Simulation summary

| Compound | Symmetry | System | Method | Remark | Result | lab value |
|---|---|---|---|---|---|---|
| GeN8Si5 | Pm | neutral N vacancy (site 6 of 8), 28 atoms per supercell | PBE | - | average nearest-neighbor outward relaxation at the defect site -0.086 Å; largest displacement magnitude among host-lattice atoms 0.187 Å | - |
| B20 CoSi | - | neutral Co-on-Si antisite defect, 32 atoms per supercell | WC | doubtful: the moment doesn't fit the electron count, so bands are partly filled on this k-mesh | total spin moment per cell 4.298 Bohr magnetons; largest local magnetic moment (spin contribution) 1.698 Bohr magnetons | - |
| CN3Ti4 | Pmmm | neutral C-on-N antisite defect (site 1 of 2), 32 atoms per supercell | LDA | - | near-Fermi-level density of states (DOS, window half-width ≈ 0.4 eV) 0.350 states/eV per atom | - |
| (001)-oriented BiO4P surface | Cmcm | 14.4 Å thick film | HSE06@PBE | - | calculated direct gap E_g,dir 5.462 eV | - |
| GeN2Zn | R3m | Ge-site vanadium, substituted fraction x = 1/7 | PBEsol | - | calculated E_LUMO − E_HOMO 0.000 eV | - |
| NbS4Sn | - | two-dimensional structure | RPBE | doubtful | near-Fermi-level density of states (DOS, window half-width ≈ 0.4 eV) 0.349 states/eV per atom | - |
| Bi2GeSeTe3 | R3m | two-dimensional structure, 1 ML | HSE06 | doubtful: the step to a band edge, which was taken from another method's bands, may not hold here | EA 4.4 eV | - |
| HfGeO4 | Cmmm | Si substituting for Ge, 1 in 4 | AM05 | doubtful: it includes the strain energy of another functional's geometry | ΔE_sub -2.5 eV | - |
| FeMn | - | (101)-cut slab, ~8 Å thick ({111} of the parent cubic lattice), outermost Mn replaced by Co | PBE | doubtful | spin polarization near the Fermi level -0.96 %; largest local magnetic moment (spin contribution) 1.979 Bohr magnetons | - |
| bridgmanite (MgSiO3) | Pnma | (100) surface, 9.9 Å film | PBEsol | - | EA 2.9 eV | - |
| C2NbTa | P4/mmm | - | PET-OMat-S (machine-learned potential) | - | incompressibility 301 GPa | - |
| rhombohedral GaLaO3 | R-3c | - | PBE | - | cell volume per atom 12 Å³/atom | volume = 11.91 Å³/atom (diffraction) |
| AlH3 | R-3c | (11-20) surface, 6.7 Å film | revPBE+D3(BJ) | - | calculated band-gap energy 2.3 eV | bulk AlH3 (R-3c): optical gap = 3.72 eV (powder, UV-vis diffuse reflectance absorption edge) |
| Ag8OS3 | F-43m | - | PBE | - | m_e* 0.37 m0 | - |
| (001)-oriented Ru2Si surface | Pnma | 3.7 Å thick film | PBE | - | near-Fermi-level density of states (DOS, window half-width ≈ 0.2 eV) 0.833 states/eV per atom | - |
| (11-20)-oriented AlAsGa2P2 surface | P3m1 | 7.9 Å thick film | LDA | - | EA 4.4 eV | - |
| BN | - | O substituting for N in a sheet, 1 in 16 | PBEsol | - | work function Φ 1.4 eV | - |
| S2Ti | P-3m1 | two-dimensional structure, 4L | LDA | - | work function Φ 6.1 eV | - |
| TiMo3S8 | P-6m2 | - | r2SCAN+rVV10 | - | a 3.210 Å; c-axis lattice parameter 24.64 Å | - |
| Al6O | R-3m | - | r²SCAN | - | crystallographic density D_x 1.966 g/cm^3; average nearest-neighbor distance 2.120 Å; a 7.371 Å; c-axis lattice parameter 19.16 Å; mean shortest distance from Al to any other atom 2.173 Å | - |
| (110)-oriented AgAlCo surface | I4mm | 10.2 Å thick film | PBE | - | work function Φ 4.4 eV | - |
| (11-20)-oriented O2Ti surface | P6_222 | 9.5 Å thick film | PBEsol | - | average nearest-neighbor distance 1.818 Å; slab thickness d between the centres of the outermost atoms 6.937 Å; minimum distance between any two atoms 1.801 Å | - |
| BaNb2O6 | P-31m | - | PBE | - | cell volume per atom 16 Å³/atom | BaNb2O6 (P21/c): volume = 13.86 Å³/atom (diffraction) |
| AsSbI6 | R3 | sheet, 1 layer | PBE+D3(BJ) | - | average nearest-neighbor distance 2.897 Å; thickness between the outermost atoms 3.452 Å; a 7.264 Å | - |
| (11-20)-oriented STi surface | P-6m2 | 8.2 Å thick film | PBE | - | calculated band-gap energy 0.0 eV | - |
| (111)-oriented cubic Rb2S surface | - | 13.6 Å thick film | PBE | - | calculated direct gap E_g,dir 1.926 eV | - |
| Mg5O7Zn2 | P-1 | neutral Zn-on-Mg antisite defect (site 3 of 3), 28-atom host supercell, chemical potentials taken from the elemental phases | PBE | - | energy of formation 2.9 eV | - |
| AgAlCu2 | P2/m | - | PBE | - | a 4.579 Å; unit cell dimension b 2.829 Å; c-axis lattice parameter 4.619 Å; ∠(a, c) of the conventional cell 107.5 deg | - |
| Li8O3S | Pm-3m | - | PBE | - | crystallographic density D_x 1.877 g/cm^3; average nearest-neighbor distance 2.111 Å; a 4.931 Å; average bond length from O to its 8 closest atoms 2.098 Å; average bond length from S to its 8 closest atoms 2.257 Å | - |
| MoS3SeW | P3m1 | W-site Nb, substituted fraction x = 1/4 | rev-vdW-DF2 | - | ΔE_sub -0.9 eV | - |
| Ti3CoPd2Ge3 | Amm2 | (010) surface, 5.7 Å film | r²SCAN | - | work function Φ 3.9 eV | - |
| (100)-oriented Ag2AsClTl2 surface | Pmn2_1 | 6.9 Å thick film | PBE | - | IP 4.5 eV | - |